DFT results

Formula	Symmetry	System	Functional	Remark	Result	experiment
Sr4SeSTe2	Pmm2	-	DFT (LDA)	-	electron effective mass 0.35 electron masses	-
Ag8InSbBi2	P-4m2	1/1 superlattice	DFT-r2SCAN	-	volume 21.0 Å³ per atom	-
Cu2CrSbTe4	R-3m	2/2 superlattice	DFT (LDA)	-	magnetic moment 0.38 μB per atom	-
HfTiAg2	P4mm	1/1 superlattice	DFT-PBEsol	-	volume 17.8 Å³ per atom	-
Zr4Mn3Rh	P4/mmm	-	LAK	-	reflectance at 589 nm 46.37 %; refractive index at 589 nm 2.263; extinction coefficient at 589 nm 2.496; refractive index at 193 nm 1.344; extinction coefficient at 193 nm 2.331	-
post-perovskite CaSnO3	-	-	DFT-r2SCAN	doubtful	hole mass (harmonic mean over directions) 1.368 m_e	-
EuAuAs	P6_3/mmc	-	DFT-PBEsol	-	lattice constant a 4.416 Å; lattice constant c 7.972 Å; density 10.46 g/cm³; mean distance to the nearest neighbour 2.778 Å; mean distance from Au to its 3 nearest neighbours 2.549 Å	a = 4.445, c = 8.285 Å
rock-salt PbSe	-	-	SevenNet-0 (machine-learned potential)	-	formation energy -0.58 eV per atom	formation enthalpy = -99.997 kJ/mol
Ba2La4FeCo	R3m	1/1 superlattice	HISS	-	density of states within about 0.4 eV of the Fermi level 0.856 states/eV per atom	-
FePtCo2Mn4Pd4	P1	2/2 superlattice	DFT-PBEsol	not the ground state	mean distance from Pd to its 12 nearest neighbours 2.691 Å	-
RhLiZnGa	P-1	2/2 superlattice	DFT-r2SCAN	-	volume 13.8 Å³ per atom	-
YCoFeGe2	I-4m2	-	WC	-	calculated band gap 0.00 eV	-
Mg4TiIn	Amm2	-	DFT-r2SCAN	-	density of states within about 0.4 eV of the Fermi level 0.585 states/eV per atom; spin polarisation near the Fermi level 9.84 %; largest spin moment on one atom 1.170 μB	-
Ta8MnFeP2	P422	1 + 1 superlattice	PBEsol+DMFT	-	largest lasting moment of a d shell in the paramagnet 0.573 μB; largest instantaneous moment of a d shell 2.000 μB; mass enhancement of the quasiparticles 1.194	-
MoWAl10	P312	1/1 superlattice	DFT-r2SCAN	-	formation energy -0.23 eV per atom	-
Ca2Pb4Te3Se3	Pmmm	1/1 superlattice	SevenNet-0 (machine-learned potential)	-	formation energy -0.91 eV per atom	-
BaCaZrPbO6	Cm	1/1 superlattice	SevenNet-l3i5 (machine-learned potential)	-	formation energy -2.45 eV per atom	-
SiP	-	sheet, two monolayers in the same orientation, phosphorus above silicon	DFT (LDA)	-	calculated smallest direct gap 1.817 eV	-
NaCuMnTeSe	P3m1	3 + 3 superlattice	DFT-r2SCAN	-	magnetic moment 1.00 μB per atom	-
In2AlGaSe6	R3m	1 + 1 superlattice	SevenNet-l3i5+D3(BJ) (machine-learned potential)	-	volume 25.4 Å³ per atom	-
LaFI2	-	sheet, two monolayers stacked with a 180° twist, iodine above fluorine	DFT-r2SCAN	-	electron affinity 3.67 eV	-
LaZnGa2Ge	I4mm	-	PET-OMat-S (machine-learned potential)	-	formation energy -0.46 eV per atom	-
SrNi2GaSi	P4/nmm	-	AM05	doubtful: it includes the strain energy of another functional's geometry	formation energy -0.50 eV per atom	-
In4HgSeTeS	P2/m	1/1 superlattice	DFT (LDA)	-	density of states within about 0.4 eV of the Fermi level 0.358 states/eV per atom	-
CdHgS2	P4/mmm	3 + 3 superlattice	DFT-r2SCAN	-	density 7.529 g/cm³; mean distance to the nearest neighbour 2.726 Å; lattice constant a 3.857 Å; lattice constant c 16.77 Å; mean distance from Cd to its 6 nearest neighbours 2.732 Å; mean distance from Hg to its 6 nearest neighbours 2.769 Å	-
NbWIr6	P-3m1	2/2 superlattice	DFT-r2SCAN	-	volume 14.7 Å³ per atom	-
Fe3AlGe2	P4/mmm	-	DFT-r2SCAN	-	density 8.177 g/cm³; mean distance to the nearest neighbour 2.435 Å; lattice constant a 2.849 Å; lattice constant c 8.499 Å; mean distance from Ge to its 8 nearest neighbours 2.448 Å	-
Ta3W3Au2	R-3	2/2 superlattice	PET-OMAD-S (machine-learned potential)	-	shear modulus (Hill average) 65.33 GPa; Young's modulus (Hill average) 179.2 GPa; Poisson's ratio (Hill average) 0.372; longitudinal speed of sound in a polycrystal 4.143 km/s; transverse speed of sound in a polycrystal 1.872 km/s; elastic Debye temperature 246.5 K	-
Ta2Cr3Co	R-3m	-	DFT-PBEsol	-	formation energy -0.13 eV per atom	-
KRbCu2C4	P4/mmm	2/2 superlattice	DFT-HSE06	-	calculated band gap 3.14 eV	-
D03 Fe3Ga	Fm-3m	-	RPA@PBEsol	doubtful: it includes the strain energy of another functional's geometry	formation energy -0.11 eV per atom	-
MnSeTe	-	sheet, two monolayers in the same orientation, selenium above tellurium	r²SCAN+rVV10	doubtful	work function 4.81 eV	-